First-principles data

Experiment gives Ge (4-layer polytype, P63/mmc) at ambient pressure a highest zone-centre phonon of 299 cm⁻¹ (powder, Raman). AM05 predicts that hexagonal-diamond Ge (P63/mmc) (at 4.5 GPa) (remark: without LO-TO splitting) has a highest optical phonon frequency at Γ of 309 cm⁻¹. MACE-MPA-0 (machine-learned potential) predicts that hexagonal close-packed Pt ((0001) biaxial strain, ε_∥ = +4.5%, ε_⊥ = 0) (remark: without LO-TO splitting) has a highest optical phonon frequency at Γ of 115 cm⁻¹. Stillinger-Weber (force field) predicts that trigonal Hg2STe (#156) (+1% uniaxial deformation along [0001]) (remark: without LO-TO splitting) has a highest optical phonon frequency at Γ of 328 cm⁻¹. r²SCAN gives purple plague (AuAl2) (#225) (+1.5% uniaxial deformation along [001]) (remark: without LO-TO splitting) a highest optical phonon frequency at Γ of 268 cm⁻¹. WC predicts that Pb2OS (R-3m) (remark: without LO-TO splitting) has a highest optical phonon frequency at Γ of 285 cm⁻¹. GFN1-xTB (tight binding) gives Ga2AlAs3 (Imm2) (-0.8% uniaxial strain along [010]) (remark: without LO-TO splitting) a highest optical phonon frequency at Γ of 328 cm⁻¹. PBEsol gives orthorhombic Al4PAs3 (#25) (+2% equibiaxial strain in (001)) (remark: without LO-TO splitting) a highest optical phonon frequency at Γ of 403 cm⁻¹. r²SCAN+D3(BJ) gives orthorhombic Y3Sc4GaN8 (#47) (remark: without LO-TO splitting) a highest optical phonon frequency at Γ of 697 cm⁻¹. rigid-ion Morse (force field) gives rhombohedral Mg2SnGeO6 (#146) (pressure: 2 GPa) (remark: without LO-TO splitting) a highest optical phonon frequency at Γ of 815 cm⁻¹. SevenNet-l3i5 (machine-learned potential) gives Sc2GaN3 (P-3m1) (at 3 GPa) (remark: without LO-TO splitting) a highest optical phonon frequency at Γ of 669 cm⁻¹. Experimentally, AlN (F-43m) has a highest zone-centre phonon of 646 cm⁻¹ (film, infrared spectroscopic ellipsometry). PBEsol+D3 predicts that AlN (remark: without LO-TO splitting) has a highest optical phonon frequency at Γ of 729 cm⁻¹. Experimentally, unstrained AlAs (zinc blende, F-43m) has a highest zone-centre phonon of 363 cm⁻¹ (Raman). PBE gives zinc-blende AlAs (F-43m) (+2.4% uniaxial strain along [001]) (remark: without LO-TO splitting) a highest optical phonon frequency at Γ of 344 cm⁻¹. PBE+D3(BJ) gives tetragonal In2S2Te (#139) (remark: without LO-TO splitting) a highest optical phonon frequency at Γ of 278 cm⁻¹. PBEsol predicts that LuPt4P2 (P42/mnm) (remark: without LO-TO splitting) has a highest optical phonon frequency at Γ of 397 cm⁻¹. PET-OMat-S (machine-learned potential) gives tetragonal NbNi2Ga (#123) (remark: without LO-TO splitting) a highest optical phonon frequency at Γ of 235 cm⁻¹. SevenNet-l3i5 (machine-learned potential) gives La2ScAlO6 (P4/mmm) (remark: without LO-TO splitting) a highest optical phonon frequency at Γ of 725 cm⁻¹.